First-principles data

1. SnGeSi10 [P3m1, no. 156]: HSE06 hybrid DFT calculated widest DOS gap near the Fermi level E_F 0.457 eV, calculated energy separation between the highest filled and lowest empty states 0.457 eV
2. wurtzite-stannite Cu2CdSiS4, Zn atom occupying a Cd lattice site, 1/4 substitution: DSH calculated widest DOS gap near the Fermi level E_F 3.013 eV, calculated energy separation between the highest filled and lowest empty states 3.013 eV [experiment: undoped Cu2CdSiS4 (orthorhombic, Pmn21): band gap = 2.45 eV]
3. Ca4Sn3GeN8 [R-3m, no. 166]: DFT-LDA calculated widest DOS gap near the Fermi level E_F 1.292 eV, calculated energy separation between the highest filled and lowest empty states 1.292 eV
4. strontium tungsten oxide [C2/c, no. 15], In atom occupying a W lattice site, 1/4 substitution: r2SCAN+rVV10 calculated widest DOS gap near the Fermi level E_F 3.175 eV, calculated energy separation between the highest filled and lowest empty states 0.110 eV
5. tetradymite-type Bi2Se2Te: r2SCAN+D4 calculated widest DOS gap near the Fermi level E_F 1.040 eV, calculated energy separation between the highest filled and lowest empty states 1.040 eV [experiment: Bi2Se2Te (alloy, R-3m): band gap = 0.25 eV (ARPES at 10-80 K)]
6. half-Heusler TiPtGe [F-43m], Te substituting for Ge, 25% Te: TASK (remark: doubtful) calculated widest DOS gap near the Fermi level E_F 0.252 eV
7. InGa2P3 [P-4m2], neutral In vacancy, 24-atom cell: r2SCAN+D4 (remark: doubtful: the moment doesn't fit the electron count, so bands are partly filled on this k-mesh) calculated widest DOS gap near the Fermi level E_F 0.909 eV, calculated energy separation between the highest filled and lowest empty states 0.000 eV
8. Mg2MnSe3 [Cm, no. 8]: HSE06 hybrid DFT (remark: not the ground state) calculated widest DOS gap near the Fermi level E_F 2.831 eV, calculated energy separation between the highest filled and lowest empty states 2.831 eV, largest single-site spin moment (m_max) 4.499 Bohr magnetons
9. carborundum [Amm2, no. 38]: HSE06 hybrid DFT calculated widest DOS gap near the Fermi level E_F 1.059 eV, calculated energy separation between the highest filled and lowest empty states 1.059 eV [experiment: SiC (4H, P63mc): band gap = 3.23 eV (approximate)]
10. Li2TlBiCl6 [R-3], Zn substituting for Li, 1 in 6: DD-RSH-CAM (remark: doubtful) calculated widest DOS gap near the Fermi level E_F 3.014 eV
11. clinopyroxene NaMnGe2O6: HSE06 hybrid DFT calculated widest DOS gap near the Fermi level E_F 2.785 eV, calculated energy separation between the highest filled and lowest empty states 2.785 eV, largest single-site spin moment (m_max) 3.493 Bohr magnetons [experiment: ordered moment = 1.92 μB (for Mn, 3 K, neutron powder diffraction)]
12. KNaPb2Br6 [R3, no. 146], Al atom occupying a Pb lattice site (site 1 of 2), 1/6 substitution: r2SCANh calculated widest DOS gap near the Fermi level E_F 2.014 eV, calculated energy separation between the highest filled and lowest empty states 0.816 eV, total spin magnetic moment of the cell 1 Bohr magnetons, largest single-site spin moment (m_max) 0.385 Bohr magnetons
13. TlInBr3 [R3, no. 146], Al atom occupying a Tl lattice site (site 1 of 2), 1/6 substitution: r2SCAN meta-GGA calculated widest DOS gap near the Fermi level E_F 1.567 eV, calculated energy separation between the highest filled and lowest empty states 1.567 eV
14. Zn4SSe2Te [Cm, no. 8]: BLYP calculated widest DOS gap near the Fermi level E_F 1.143 eV, calculated energy separation between the highest filled and lowest empty states 1.143 eV
15. rock-salt zinc monoxide [Fm-3m, no. 225], Nb atom occupying a Zn lattice site, 1/16 substitution: M08-SO (remark: doubtful: the moment doesn't fit the electron count, so bands are partly filled on this k-mesh) calculated widest DOS gap near the Fermi level E_F 3.917 eV, calculated energy separation between the highest filled and lowest empty states 0.000 eV, total spin magnetic moment of the cell 2.75 Bohr magnetons, largest single-site spin moment (m_max) 2.009 Bohr magnetons [experiment: undoped ZnO (hexagonal): band gap = 3.2 eV (300 K, direct)]
16. ferroelectric lithium metaniobate [R3c, no. 161], Ca atom occupying a Nb lattice site, 1/8 substitution: HSE06 hybrid DFT (remark: doubtful) calculated widest DOS gap near the Fermi level E_F 2.482 eV [experiment: undoped LiNbO3 (R3c): band gap = 4.0 eV (approximate)]
17. Li2BaSiSSe3 [Cm, no. 8], Sb atom occupying a Se lattice site (site 1 of 2), 1/12 substitution: HSE06 hybrid DFT calculated widest DOS gap near the Fermi level E_F 1.174 eV, calculated energy separation between the highest filled and lowest empty states 0.917 eV, total spin magnetic moment of the cell 1 Bohr magnetons, largest single-site spin moment (m_max) 0.278 Bohr magnetons
18. ZnC2O4 [P21/c], Ga substituting for Zn, 1 in 6: DSH calculated widest DOS gap near the Fermi level E_F 4.989 eV, calculated energy separation between the highest filled and lowest empty states 0.000 eV, total spin magnetic moment of the cell 1 Bohr magnetons, largest single-site spin moment (m_max) 0.096 Bohr magnetons
19. ZnHfN2 [I-42d, no. 122], C atom occupying a N lattice site, 1/16 substitution: r2SCAN meta-GGA calculated widest DOS gap near the Fermi level E_F 1.431 eV, calculated energy separation between the highest filled and lowest empty states 0.544 eV
20. Sn3Si4Ge7 [R3, no. 146]: HSE06 hybrid DFT calculated widest DOS gap near the Fermi level E_F 0.993 eV, calculated energy separation between the highest filled and lowest empty states 0.993 eV
21. MgCdS2 [P-4m2, no. 115]: DSH calculated widest DOS gap near the Fermi level E_F 3.873 eV, calculated energy separation between the highest filled and lowest empty states 3.873 eV
22. Ga6AlP3As4 [Cm]: HSE06 hybrid DFT calculated widest DOS gap near the Fermi level E_F 1.809 eV, calculated energy separation between the highest filled and lowest empty states 1.809 eV
23. CaMgSc4O8 [R3m, no. 160], Ba atom occupying a Ca lattice site, 1/4 substitution: HSE06 hybrid DFT calculated widest DOS gap near the Fermi level E_F 5.207 eV, calculated energy separation between the highest filled and lowest empty states 5.207 eV
24. MgVO2 [I4_1/amd, no. 141], Na atom occupying a Mg lattice site, 1/8 substitution: SOGGA11-X (remark: doubtful: the k-mesh, or the interpolation on it, may be too coarse) calculated widest DOS gap near the Fermi level E_F 1.816 eV, calculated energy separation between the highest filled and lowest empty states 0.000 eV
25. zirconium titanate [I4_1md, no. 109], neutral vacancy on the Zr sublattice, 36-atom supercell: HSE06 hybrid DFT calculated widest DOS gap near the Fermi level E_F 2.158 eV, calculated energy separation between the highest filled and lowest empty states 0.000 eV, total spin magnetic moment of the cell 4 Bohr magnetons, largest single-site spin moment (m_max) 1.046 Bohr magnetons [experiment: undoped ZrTiO4 (alloy, Pbcn): band gap = 3.65 eV (diffuse reflectance at room temperature)]
26. InWO4F [C2/m], N substituting for O (site 1 of 3), 1 in 16: HSE06 hybrid DFT calculated widest DOS gap near the Fermi level E_F 2.907 eV, calculated energy separation between the highest filled and lowest empty states 2.228 eV, total spin magnetic moment of the cell 1 Bohr magnetons, largest single-site spin moment (m_max) 0.642 Bohr magnetons
27. La2PbCl2 [P-3m1, no. 164]: r2SCAN+rVV10 calculated widest DOS gap near the Fermi level E_F 0.609 eV, calculated energy separation between the highest filled and lowest empty states 0.609 eV
28. Cd3Hg4STe6 [P1, no. 1], Zn atom occupying a Hg lattice site (site 2 of 4), 1/8 substitution: HSEsol calculated widest DOS gap near the Fermi level E_F 0.705 eV, calculated energy separation between the highest filled and lowest empty states 0.705 eV
29. In2AlP2As [Cm, no. 8], neutral In on the Al site, 36-atom supercell: HSE06 hybrid DFT calculated widest DOS gap near the Fermi level E_F 1.657 eV, calculated energy separation between the highest filled and lowest empty states 1.657 eV
30. TiGe3O8 [Pmmm, no. 47], Al atom occupying a Ti lattice site, 1/4 substitution: DFT (PBEsol) calculated widest DOS gap near the Fermi level E_F 1.652 eV, calculated energy separation between the highest filled and lowest empty states 0.000 eV
31. Hf2Ti2S5Se3 [Pm]: HSE06+D3(BJ) calculated widest DOS gap near the Fermi level E_F 0.600 eV, calculated energy separation between the highest filled and lowest empty states 0.600 eV
32. Ti2GeO6 [C2/c], Fe substituting for Ge, 1 in 4: HSE06 hybrid DFT calculated widest DOS gap near the Fermi level E_F 2.556 eV, calculated energy separation between the highest filled and lowest empty states 2.556 eV, total spin magnetic moment of the cell 4 Bohr magnetons, largest single-site spin moment (m_max) 3.301 Bohr magnetons